Calculated properties

PET-MAD-S 1.6 (machine-learned potential) predicts that SbNbF8 in C2/m (remark: doubtful: it includes the strain energy of another functional's geometry) has an E_f of -2.8 eV atom⁻¹. vdW-DF2 gives Hf5N5O2 in C2/m (ε_[010] = -0.5%, uniaxial) a calculated Eg of 0.0 eV. HSE06@PBE predicts that SnSi2O6 in C2 has a calculated Eg (direct) of 5.444 eV. DFT-LDA gives ordered Sc0.5In0.5N in P4/mmm (ε_[001] = +0.5%, uniaxial) an average volume per atom of 12 Å³/atom. r2SCAN meta-GGA predicts that L11 PtAg in R-3m has an average volume per atom of 16 Å³/atom. HSE06 hybrid DFT predicts that Al2BP3 in I-4m2 has a calculated Eg of 1.6 eV. When unstrained MnPS3 (layered MPS3 structure, C2/m) is measured, the band gap is 2.94 eV (5 K, optical). optB88-vdW gives MnPS3 in C2/m (+1.6% biaxial strain in the (001) plane) a calculated Eg of 1.1 eV. DFT (PBE) predicts that Al4HfNbC5 in R3m (on the lattice of Al4HfZrC5) has a mean density of states in a window of roughly ±0.4 eV centred on EF of 0.204 states/eV per atom.